First-principles data

Q: What does DFT-r2SCAN give for monoclinic Sm3O3(AsO4) [P21/c] (temperature: 300)?
A: The r2SCAN Boltzmann-transport lattice thermal conductivity κ_l along the best-conducting direction at room temperature is 3.46 W/m-K, the average lattice thermal conductivity κ_L at room temperature without isotope scattering (Boltzmann transport equation, r2SCAN) is 2.89 W/m-K, the four-phonon scattering fraction for heat-carrying modes at room temperature from the Boltzmann transport equation with r2SCAN is 5.3 %, the phonon mean free path at 50% cumulative lattice thermal conductivity at room temperature (BTE, r2SCAN) is 28.0 nm, the aa component of the lattice thermal conductivity tensor at room temperature (BTE with r2SCAN force constants) is 2.63 W/m-K and the κ_L along b at room temperature (r2SCAN, phonon BTE) is 2.54 W/m-K.

Q: What does r2SCAN+rVV10 give for orthorhombic ordered Mg0.5Cd0.5Sb2 [F222] (temperature: 300)?
A: The r2SCAN Boltzmann-transport lattice thermal conductivity κ_l along the best-conducting direction at room temperature is 2.21 W/m-K, the average lattice thermal conductivity κ_L at room temperature without isotope scattering (Boltzmann transport equation, r2SCAN) is 1.79 W/m-K, the four-phonon scattering fraction for heat-carrying modes at room temperature from the Boltzmann transport equation with r2SCAN is 15.6 %, the phonon mean free path at 50% cumulative lattice thermal conductivity at room temperature (BTE, r2SCAN) is 75.6 nm, the aa component of the lattice thermal conductivity tensor at room temperature (BTE with r2SCAN force constants) is 1.52 W/m-K and the κ_L along b at room temperature (r2SCAN, phonon BTE) is 1.60 W/m-K.

Q: What does DFT-r2SCAN give for orthorhombic AlAsO4 [Cmmm] (temperature: 300, grain: 20)?
A: The r2SCAN Boltzmann-transport lattice thermal conductivity κ_l along the best-conducting direction at room temperature is 68.40 W/m-K, the average lattice thermal conductivity κ_L at room temperature without isotope scattering (Boltzmann transport equation, r2SCAN) is 49.67 W/m-K, the four-phonon scattering fraction for heat-carrying modes at room temperature from the Boltzmann transport equation with r2SCAN is 3.0 %, the phonon mean free path at 50% cumulative lattice thermal conductivity at room temperature (BTE, r2SCAN) is 67.4 nm, the aa component of the lattice thermal conductivity tensor at room temperature (BTE with r2SCAN force constants) is 53.29 W/m-K and the κ_L along b at room temperature (r2SCAN, phonon BTE) is 27.02 W/m-K.

Q: What does DFT-r2SCAN give for monoclinic YSbO4 [P2/c] (temperature: 300)?
A: The r2SCAN Boltzmann-transport lattice thermal conductivity κ_l along the best-conducting direction at room temperature is 8.61 W/m-K, the average lattice thermal conductivity κ_L at room temperature without isotope scattering (Boltzmann transport equation, r2SCAN) is 7.41 W/m-K, the four-phonon scattering fraction for heat-carrying modes at room temperature from the Boltzmann transport equation with r2SCAN is 8.0 %, the phonon mean free path at 50% cumulative lattice thermal conductivity at room temperature (BTE, r2SCAN) is 21.3 nm, the aa component of the lattice thermal conductivity tensor at room temperature (BTE with r2SCAN force constants) is 8.58 W/m-K and the κ_L along b at room temperature (r2SCAN, phonon BTE) is 5.63 W/m-K.

Q: What does DFT-r2SCAN give for rhombohedral NiGeO3 [R-3] (temperature: 300) (remark: without scattering by spins)?
A: The r2SCAN Boltzmann-transport lattice thermal conductivity κ_l along the best-conducting direction at room temperature is 18.33 W/m-K, the average lattice thermal conductivity κ_L at room temperature without isotope scattering (Boltzmann transport equation, r2SCAN) is 18.04 W/m-K, the aa component of the lattice thermal conductivity tensor at room temperature (BTE with r2SCAN force constants) is 18.33 W/m-K, the κ_L along b at room temperature (r2SCAN, phonon BTE) is 18.33 W/m-K and the lattice thermal conductivity along the c axis at room temperature (BTE, r2SCAN) is 16.19 W/m-K.

Task: estimate the DFT-r2SCAN result for tetragonal ZnBeSe2 [P-4m2] (temperature: 300).
Answer: r2SCAN Boltzmann-transport lattice thermal conductivity κ_l along the best-conducting direction at room temperature 24.49 W/m-K, average lattice thermal conductivity κ_L at room temperature without isotope scattering (Boltzmann transport equation, r2SCAN) 24.74 W/m-K, four-phonon scattering fraction for heat-carrying modes at room temperature from the Boltzmann transport equation with r2SCAN 8.9 %, phonon mean free path at 50% cumulative lattice thermal conductivity at room temperature (BTE, r2SCAN) 111.1 nm, aa component of the lattice thermal conductivity tensor at room temperature (BTE with r2SCAN force constants) 24.49 W/m-K and κ_L along b at room temperature (r2SCAN, phonon BTE) 24.49 W/m-K

Q: What does DFT-r2SCAN give for BP [R3m] (temperature: 300)?
A: The r2SCAN Boltzmann-transport lattice thermal conductivity κ_l along the best-conducting direction at room temperature is 411.75 W/m-K, the average lattice thermal conductivity κ_L at room temperature without isotope scattering (Boltzmann transport equation, r2SCAN) is 411.61 W/m-K, the four-phonon scattering fraction for heat-carrying modes at room temperature from the Boltzmann transport equation with r2SCAN is 1.8 %, the phonon mean free path at 50% cumulative lattice thermal conductivity at room temperature (BTE, r2SCAN) is 666.2 nm, the aa component of the lattice thermal conductivity tensor at room temperature (BTE with r2SCAN force constants) is 411.75 W/m-K and the κ_L along b at room temperature (r2SCAN, phonon BTE) is 411.75 W/m-K.
Experiment gives BP (F-43m) a thermal conductivity of 540 W/(m K).

Task: estimate the DFT-r2SCAN result for monoclinic Cu2MgGeO4 [C2/m] (temperature: 300).
Answer: r2SCAN Boltzmann-transport lattice thermal conductivity κ_l along the best-conducting direction at room temperature 37.91 W/m-K, average lattice thermal conductivity κ_L at room temperature without isotope scattering (Boltzmann transport equation, r2SCAN) 25.67 W/m-K, four-phonon scattering fraction for heat-carrying modes at room temperature from the Boltzmann transport equation with r2SCAN 12.3 %, phonon mean free path at 50% cumulative lattice thermal conductivity at room temperature (BTE, r2SCAN) 92.6 nm, aa component of the lattice thermal conductivity tensor at room temperature (BTE with r2SCAN force constants) 37.22 W/m-K and κ_L along b at room temperature (r2SCAN, phonon BTE) 20.83 W/m-K

Task: estimate the r2SCAN+rVV10 result for KAl2GeAs [P21/c].
Answer: r2SCAN Boltzmann-transport lattice thermal conductivity κ_l along the best-conducting direction at room temperature 7.10 W/m-K

Q: What does DFT-r2SCAN give for Cd3Zn17O20 [Pm]?
A: The r2SCAN Boltzmann-transport lattice thermal conductivity κ_l along the best-conducting direction at room temperature is 13.94 W/m-K.

Q: What does DFT-r2SCAN give for tetragonal ZnAlReN4 [I-4] (temperature: 300)?
A: The r2SCAN Boltzmann-transport lattice thermal conductivity κ_l along the best-conducting direction at room temperature is 37.97 W/m-K, the average lattice thermal conductivity κ_L at room temperature without isotope scattering (Boltzmann transport equation, r2SCAN) is 30.93 W/m-K, the four-phonon scattering fraction for heat-carrying modes at room temperature from the Boltzmann transport equation with r2SCAN is 5.4 %, the phonon mean free path at 50% cumulative lattice thermal conductivity at room temperature (BTE, r2SCAN) is 189.5 nm, the aa component of the lattice thermal conductivity tensor at room temperature (BTE with r2SCAN force constants) is 26.50 W/m-K and the κ_L along b at room temperature (r2SCAN, phonon BTE) is 26.50 W/m-K.

Q: What does DFT-r2SCAN give for monoclinic Cu3PSe3S [Cm]?
A: The r2SCAN Boltzmann-transport lattice thermal conductivity κ_l along the best-conducting direction at room temperature is 3.15 W/m-K.

Task: estimate the DFT-r2SCAN result for TlAcO3 [P21/m].
Answer: r2SCAN Boltzmann-transport lattice thermal conductivity κ_l along the best-conducting direction at room temperature 6.77 W/m-K

Q: What does DFT-r2SCAN give for orthorhombic CsBaVSe4 [Pnma] (temperature: 300)?
A: The r2SCAN Boltzmann-transport lattice thermal conductivity κ_l along the best-conducting direction at room temperature is 0.31 W/m-K, the average lattice thermal conductivity κ_L at room temperature without isotope scattering (Boltzmann transport equation, r2SCAN) is 0.23 W/m-K, the four-phonon scattering fraction for heat-carrying modes at room temperature from the Boltzmann transport equation with r2SCAN is 22.2 %, the phonon mean free path at 50% cumulative lattice thermal conductivity at room temperature (BTE, r2SCAN) is 2.5 nm, the aa component of the lattice thermal conductivity tensor at room temperature (BTE with r2SCAN force constants) is 0.18 W/m-K and the κ_L along b at room temperature (r2SCAN, phonon BTE) is 0.31 W/m-K.

Q: What does r2SCAN+rVV10 give for rhombohedral TmCuZnS3 [R3m]?
A: The r2SCAN Boltzmann-transport lattice thermal conductivity κ_l along the best-conducting direction at room temperature is 7.07 W/m-K.

Q: What does r2SCAN+rVV10 give for rhombohedral AlSiS3 [R-3] (temperature: 300)?
A: The r2SCAN Boltzmann-transport lattice thermal conductivity κ_l along the best-conducting direction at room temperature is 18.73 W/m-K, the average lattice thermal conductivity κ_L at room temperature without isotope scattering (Boltzmann transport equation, r2SCAN) is 13.50 W/m-K, the four-phonon scattering fraction for heat-carrying modes at room temperature from the Boltzmann transport equation with r2SCAN is 4.0 %, the phonon mean free path at 50% cumulative lattice thermal conductivity at room temperature (BTE, r2SCAN) is 58.9 nm, the aa component of the lattice thermal conductivity tensor at room temperature (BTE with r2SCAN force constants) is 18.73 W/m-K and the κ_L along b at room temperature (r2SCAN, phonon BTE) is 18.73 W/m-K.

Task: estimate the DFT-r2SCAN result for orthorhombic Cs3YBiSb [Pccm].
Answer: r2SCAN Boltzmann-transport lattice thermal conductivity κ_l along the best-conducting direction at room temperature 0.62 W/m-K

Q: What does DFT-r2SCAN give for La2BeO4 [P21/c] (temperature: 300)?
A: The r2SCAN Boltzmann-transport lattice thermal conductivity κ_l along the best-conducting direction at room temperature is 2.62 W/m-K, the average lattice thermal conductivity κ_L at room temperature without isotope scattering (Boltzmann transport equation, r2SCAN) is 2.18 W/m-K, the four-phonon scattering fraction for heat-carrying modes at room temperature from the Boltzmann transport equation with r2SCAN is 8.0 %, the phonon mean free path at 50% cumulative lattice thermal conductivity at room temperature (BTE, r2SCAN) is 14.0 nm, the aa component of the lattice thermal conductivity tensor at room temperature (BTE with r2SCAN force constants) is 1.99 W/m-K and the κ_L along b at room temperature (r2SCAN, phonon BTE) is 2.62 W/m-K.

Q: What does DFT-r2SCAN give for hexagonal LuGaO3 [P63cm] (temperature: 300)?
A: The r2SCAN Boltzmann-transport lattice thermal conductivity κ_l along the best-conducting direction at room temperature is 16.88 W/m-K, the average lattice thermal conductivity κ_L at room temperature without isotope scattering (Boltzmann transport equation, r2SCAN) is 15.41 W/m-K, the four-phonon scattering fraction for heat-carrying modes at room temperature from the Boltzmann transport equation with r2SCAN is 3.9 %, the phonon mean free path at 50% cumulative lattice thermal conductivity at room temperature (BTE, r2SCAN) is 133.7 nm, the aa component of the lattice thermal conductivity tensor at room temperature (BTE with r2SCAN force constants) is 14.41 W/m-K and the κ_L along b at room temperature (r2SCAN, phonon BTE) is 14.41 W/m-K.

Task: estimate the DFT-r2SCAN result for AlTaO4 [I41md] (temperature: 300).
Answer: r2SCAN Boltzmann-transport lattice thermal conductivity κ_l along the best-conducting direction at room temperature 11.03 W/m-K, average lattice thermal conductivity κ_L at room temperature without isotope scattering (Boltzmann transport equation, r2SCAN) 10.90 W/m-K, four-phonon scattering fraction for heat-carrying modes at room temperature from the Boltzmann transport equation with r2SCAN 4.3 %, phonon mean free path at 50% cumulative lattice thermal conductivity at room temperature (BTE, r2SCAN) 40.1 nm, aa component of the lattice thermal conductivity tensor at room temperature (BTE with r2SCAN force constants) 11.03 W/m-K and κ_L along b at room temperature (r2SCAN, phonon BTE) 11.03 W/m-K
Experiment gives AlTaO4 (C2/m) a thermal conductivity of 3.9 W/(m K) (polycrystal, 94.5% dense, 298 K, laser flash with DSC heat capacity).

Task: estimate the DFT-r2SCAN result for wurtzite BeS [P63mc] (temperature: 300).
Answer: r2SCAN Boltzmann-transport lattice thermal conductivity κ_l along the best-conducting direction at room temperature 121.03 W/m-K, average lattice thermal conductivity κ_L at room temperature without isotope scattering (Boltzmann transport equation, r2SCAN) 128.04 W/m-K, four-phonon scattering fraction for heat-carrying modes at room temperature from the Boltzmann transport equation with r2SCAN 4.5 %, phonon mean free path at 50% cumulative lattice thermal conductivity at room temperature (BTE, r2SCAN) 149.3 nm, aa component of the lattice thermal conductivity tensor at room temperature (BTE with r2SCAN force constants) 121.03 W/m-K and κ_L along b at room temperature (r2SCAN, phonon BTE) 121.03 W/m-K

Q: What does r2SCAN+rVV10 give for tetragonal Zn2AuGaTe4 [I-42m] (temperature: 300)?
A: The r2SCAN Boltzmann-transport lattice thermal conductivity κ_l along the best-conducting direction at room temperature is 1.71 W/m-K, the average lattice thermal conductivity κ_L at room temperature without isotope scattering (Boltzmann transport equation, r2SCAN) is 1.62 W/m-K, the four-phonon scattering fraction for heat-carrying modes at room temperature from the Boltzmann transport equation with r2SCAN is 27.4 %, the phonon mean free path at 50% cumulative lattice thermal conductivity at room temperature (BTE, r2SCAN) is 21.4 nm, the aa component of the lattice thermal conductivity tensor at room temperature (BTE with r2SCAN force constants) is 1.71 W/m-K and the κ_L along b at room temperature (r2SCAN, phonon BTE) is 1.71 W/m-K.

Task: estimate the DFT-r2SCAN result for GaAl3As4 [P63mc].
Answer: r2SCAN Boltzmann-transport lattice thermal conductivity κ_l along the best-conducting direction at room temperature 42.61 W/m-K

Q: What does DFT-r2SCAN give for RbNaMgCl4 [Pmc21]?
A: The r2SCAN Boltzmann-transport lattice thermal conductivity κ_l along the best-conducting direction at room temperature is 1.54 W/m-K.